DFT (PBEsol) run on Zn8Ag5 (I-43m) finished: average volume per atom = 15 Å3/atom; vs measured: volume = 15.62 Å³/atom (diffraction)
DFT (r2SCAN) run on K2TaVO6 (P4/mmm) finished: softest optical mode frequency at q = 0 (negative if unstable) = -582.9 cm^-1
DFT (PBE) run on GeSi5C5Sn (R3) finished: stiffness matrix element C13 = 38.65 GPa, stiffness matrix element C33 = 386.0 GPa, stiffness matrix element C44 = 99.92 GPa, Poisson's ratio νH in the Hill approximation = 0.185, theoretical Vickers hardness (Hv, empirical model) = 19.04 GPa, aggregate compressional wave velocity VP = 8.806 km s⁻¹
DFT (PBE) run on L12 Au3Ni (Pm-3m) (remark: doubtful) finished: electronic DOS in a window of about ±0.2 eV centered on the Fermi energy = 0.655 states/eV per atom
hybrid DFT (HSE06) run on pyrochlore AgTaO3 (Fd-3m), -1.2% biaxial strain in the (110) plane finished: computed band gap Eg = 2.5 eV
DFT (PBEsol) run on HfZr3O8 (P-42m), -3% biaxial strain in the (110) plane finished: lattice constant a = 5.079 angstrom, unit-cell parameter c = 5.010 angstrom, crystal density = 7.470 g/cc, mean distance to the closest neighbouring atom = 2.057 angstrom, distance from hafnium to the closest atom in its first coordination shell = 2.020 angstrom, distance from hafnium to the furthest atom in its first coordination sphere = 2.020 angstrom
DFT (PBEsol) run on Al2YLaO6 (I-42m) (remark: doubtful) finished: directionally averaged hole effective mass (harmonic mean) = 1.082 m_e
DFT (r2SCAN) run on AlGa5N6 (P3m1), -1.5% biaxial strain in the (0001) plane finished: average volume per atom = 11 Å3/atom
DFT (r2SCAN) run on Sn2Si2SO7 (Cm) finished: formation energy per atom = -2.0 eV per atom
PET-OMat-S (machine-learned potential) run on marcasite FeTe2 (Pnnm), +2% uniaxial strain along [010] finished: softest optical mode frequency at q = 0 (negative if unstable) = 107.0 cm^-1
hybrid DFT (HSE06) run on Ge2BiGaS5 (P3m1), at 1.5 GPa finished: computed band gap Eg = 0.6 eV
DFT (PBE) run on SnCaSc2O6 (R3) finished: formation energy per atom = -2.9 eV per atom
DFT (PBE) run on ordered Sn0.0625Ge0.5625Si0.375 (P3m1) finished: average volume per atom = 23 Å3/atom
PET-OMAD-S (machine-learned potential) run on cubic ZrO2 finished: E − E(P42/nmc) = 21.35 meV per atom
DFT (PBEsol) run on tiemannite (HgSe), -2.4% biaxial strain in the (111) plane finished: strain energy = 8.897 meV per atom, average in-plane normal stress (+ tensile, − compressive) = -2.001 GPa
revTPSS run on IrRu4W (Amm2) finished: average volume per atom = 14 Å3/atom